compound, space group, case, theory, remark, volume per atom [Å3/atom], measured
cubic Mn3Ga, #225, -, PET-OMat-S (machine-learned potential), not the ground state, 12, -
cubic ZnTe, -, "(001) biaxial strain, ε = -0.5%", r2SCAN+D3(BJ), -, 28, unstrained ZnTe (F-43m): volume = 28.08 Å³/atom (diffraction)
MoSeS, P-3m1, -0.8% biaxial strain in the (0001) plane, r2SCAN+D3(BJ), -, 19, -
SnGeS2Se2, #6, uniaxially strained by +0.8% along [001], PBE+D3(BJ), -, 22, -
TaN, P-62m, +0.75% biaxial strain in the (10-10) plane, DFT-r2SCAN, -, 12, unstrained TaN (P-62m): volume = 11.34 Å³/atom (diffraction)
CdPbSSe, #160, -, CHGNet 0.3.0 (machine-learned potential), -, 25, -
T2-MgAl2C2, #164, -, PET-OMAD-S (machine-learned potential), -, 11, "volume = 11.49 Å³/atom (298 K, diffraction)"
Zr4CN3, Pmmm, at 3 GPa, DFT-r2SCAN, -, 12, -